Simulation summary

purple plague (AuAl2) [Fm-3m] / CHGNet 0.3.0 (machine-learned potential) / volume per atom: 18.5 Å³/atom [lab value: volume 18.00 Å³/atom (diffraction)]